tetragonal YMnRh2 (P4/mmm) by PET-OMat-S (machine-learned potential) -> elastic constant C44 63.76 GPa, Poisson's ratio (Hill average) 0.306, longitudinal speed of sound in a polycrystal 4.737 km/s, transverse speed of sound in a polycrystal 2.503 km/s, elastic Debye temperature 323.7 K
cubic LiAg2F4 (Fd-3m) by DFT-LDA -> theoretical band gap 0.0 eV
BN (P-6m2), +1% uniaxial strain along [1-100] by HLE16 (remark: doubtful) -> hole mass (harmonic mean over directions) 1.190 m_e
Sn9Si2C (P3m1) by r2SCAN meta-GGA -> formation energy 0.4 eV per atom
orthorhombic La2Ni2Au (Cmmm), (001) plane strained biaxially by -1.6% by r2SCAN meta-GGA -> density of states within about 0.2 eV of the Fermi level 0.766 states/eV per atom, energy relative to the unstrained cell 4.034 meV/atom, mean in-plane stress, positive in tension -1.944 GPa
chalcopyrite CuAlSe2 (I-42d), (100) plane strained biaxially by +3% by MACE-MPA-0 (machine-learned potential) -> volume 23 Å³ per atom [experiment: unstrained CuAlSe2 (I-42d): volume 21.54 Å³/atom (diffraction)]
MgPdNiIn (F-43m) by r²SCAN-L -> volume 16 Å³ per atom
YbLa2O4I (P4/mmm), +3% biaxial strain in the (001) plane, other dimensions held by r2SCAN meta-GGA (remark: 4f levels left out) -> theoretical smallest direct gap 3.219 eV
rhombohedral BaSrRhGe (R3m), (0001) plane strained biaxially by -3% by r2SCAN meta-GGA -> strain normal to the (0001) plane 0.905 %
rhombohedral As4Te3 (R-3m), lattice parameters set to As4Se3 values by rev-vdW-DF2 -> density of states within about 0.2 eV of the Fermi level 0.193 states/eV per atom
monoclinic C4H6O2 (P2_1/c), at p = 3 GPa by RS-DDH -> theoretical band gap 8.8 eV
trigonal InGaS2 (P3m1) by HSEsol -> theoretical smallest direct gap 1.945 eV, hole mass (harmonic mean over directions) 0.456 m_e
monoclinic Ba2SrCaS4 (P2/m) by PET-MAD-S 1.6+D3(BJ) (machine-learned potential) (remark: without LO-TO splitting) -> highest zone-center phonon frequency 257 cm⁻¹
KMnSb (P4/nmm) by PBEsol+DMFT -> largest lasting moment of a d shell in the paramagnet 4.666 μB, largest instantaneous moment of a d shell 4.703 μB
rhombohedral Ta3Cr3Ge2 (R32) by PET-OMat-S (machine-learned potential) -> bulk modulus 178 GPa
orthorhombic CoAgCu2 (Pmm2) by r2SCAN meta-GGA -> net magnetic moment 0.5 μB per atom
trigonal W2MoVTe8 (P3m1), (0001) plane strained biaxially by -1.5% by HSE06 hybrid DFT -> net magnetic moment 0.1 μB per atom
tetragonal Ag8Ga (I4/mmm) by DFT (PBEsol) -> bulk modulus 116 GPa
hexagonal Ga2Al3B3N8 (P-6m2) by MACE-MPA-0+D3(BJ) (machine-learned potential) -> formation energy -0.3 eV per atom
rhombohedral LaAlO3 (R-3c), sheared by +1.5% between the [0001] and [11-20] axes by HSE12s -> theoretical smallest direct gap 5.444 eV, median energy of the optical transitions 10.96 eV [experiment: unstrained LaAlO3 (perovskite, R-3c): band gap 5.6 eV]
cubic Y2PdAg (Fm-3m), lattice parameters set to Sc2PdAg values by r²SCAN-L -> density of states within about 0.2 eV of the Fermi level 0.702 states/eV per atom, mean Fermi velocity 5.090 10⁵ m/s
LiZrRhSi (F-43m) by HSEsol -> lowest optical phonon at the zone centre (negative if imaginary) 220.2 cm⁻¹
trigonal AlBN2 (P3m1) by PBEsol+SOC -> theoretical smallest direct gap 5.020 eV
HfZrI4Cl2 (C2), -1% biaxial strain in the (001) plane by optB88-vdW -> volume 33 Å³ per atom
monoclinic Cr2W5 (C2/m), (010) plane strained biaxially by +1.2% by DFT (PBEsol) -> volume 15 Å³ per atom
monoclinic C16H12Te2 (P2_1/c) by DFT-LDA -> hole mass (harmonic mean over directions) 3.545 m_e
orthorhombic CoPd5Ni6 (Pmm2) by MACE-MPA-0 (machine-learned potential) (remark: without LO-TO splitting) -> highest zone-center phonon frequency 268 cm⁻¹
orthorhombic BiMoN3 (Ama2), -2% [100] uniaxial strain by DFT (PBEsol) -> volume 15 Å³ per atom
Sc3Pt2Ga (Immm) by DFT (PBEsol) -> formation energy -1.0 eV per atom
Ga4P2AsSb (P3m1), +3% biaxial strain in the (0001) plane by DFT (PBEsol) -> volume 24 Å³ per atom
tetragonal Mg8Ag6AlSn (I4/mmm) by HSE06 hybrid DFT -> volume 19 Å³ per atom
rhombohedral Al2PAs (R3m), (10-10) plane strained biaxially by -0.8% by mBEEF -> volume 21 Å³ per atom